Computed values

1. AlB2N3 (space group Cmc21): r2SCAN calculated widest gap near the Fermi level 4.845 eV, calculated gap between filled and empty levels 4.845 eV
2. HgS (space group P63mc): PET-OMAD-S (machine-learned potential) volume 25.3 Å³/atom; vs expt.: HgS (F-43m): volume = 25.05 Å³/atom (diffraction)
3. BN (space group F-43m), Si substituting for N, 1 in 27: PBE+D3 (remark: doubtful: it includes the strain energy of another functional's geometry) substitution energy 11.41 eV
4. CoFe (space group Cmmm), (010)-oriented surface, 8.0 Å film: PBEsol work function 5.03 eV
5. cerium tritelluride (space group Cmcm), two-dimensional (2D) nanosheet, 1 layer: rev-vdW-DF2 net magnetic moment 0.14 μB/atom
6. InGaAlP3 (space group P3m1), (11-20) surface, 7.9 Å film: HSE06@PBE electron affinity 3.89 eV
7. Bi2InSbS6 (space group Cm), sheet, 1 layer: PBE+D3(BJ) cleavage energy 0.38 J/m2
8. zinc-blende CdTe (space group F-43m), (110) surface, 13.9 Å film: HSE06 electron affinity 3.66 eV; vs expt.: CdTe (F-43m): electron affinity = 4.28 eV
9. PbCdSSe (space group R3m): HSE06@PBE calculated band gap 1.23 eV
10. Ga$_2$TeSe (space group P3m1), two-dimensional (2D) nanosheet, 1 layer: HSE06@PBE (remark: doubtful) ionization energy 5.42 eV
11. zinc zirconate (space group C2/m): r2SCAN+D3(BJ) formation energy -2.83 eV/atom
12. TiSnO$_4$ (space group I$\bar{4}$m2), (100)-oriented surface, 3.8 Å film: r2SCAN calculated smallest direct gap 3.984 eV
13. Te$_5$Se (space group P2), Sb$_{Te}$ (site 3 of 3), 1 in 20: PBE+D3(BJ) (remark: doubtful: it includes the strain energy of another functional's geometry) substitution energy 0.00 eV
14. yttrium orthoaluminate (space group R$\bar{3}$c), Ba$_{Y}$, 25% Ba: PBE lattice constant a 5.369 Å, lattice constant c 13.04 Å, mean distance from the doped site to its 3 nearest neighbours 2.572 Å, change in volume per atom 4.727 %
15. CdHgS2 (space group P3m1), (11-20) surface, 8.4 Å film: RPBE (remark: doubtful: it includes the strain energy of another functional's geometry) surface energy 0.13 J/m2
16. cupric oxide (space group P4$_2$/mmc), neutral V$_{O}$, 32-atom cell: vdW-DF-C09 density of states within about 0.4 eV of the Fermi level 0.553 states/eV per atom
17. NaAg$_2$Al$_3$O$_6$ (space group C2/m): r2SCAN+D4 (remark: doubtful) hole mass (harmonic mean over directions) 1.166 m_e
18. yttrium chloride (space group C2/m): PBE+D3(BJ) volume 29.5 Å³/atom; vs expt.: volume = 31.05 Å³/atom (diffraction)
19. Cu$_2$Al$_3$ (space group P$\bar{3}$m1), (0001)-oriented surface, 10.1 Å film: PBEsol+D3(BJ) work function 4.30 eV
20. Bi$_4$S$_3$Se$_3$ (space group C2/m), two-dimensional (2D) nanosheet, 2 layers: r2SCAN+D3(BJ) calculated smallest direct gap 0.842 eV
21. WMo$_3$S$_4$Te$_4$ (space group P3m1), P$_{S}$ (site 3 of 4), 1 in 16: rVV10 substitution energy 1.28 eV
22. BaCa$_3$F$_4$Cl$_4$ (space group I4mm): r2SCAN volume 19.0 Å³/atom
23. lead(II) fluoride (space group Fm$\bar{3}$m), (111)-oriented surface, 13.8 Å film: SevenNet-0 (machine-learned potential) surface energy 0.21 J/m2
24. scandium tantalate (space group Pc), N$_{O}$ (site 1 of 4), 12.5% N: PBEsol (remark: doubtful: two programs disagree under PBEsol) largest spin moment on one atom 0.467 μB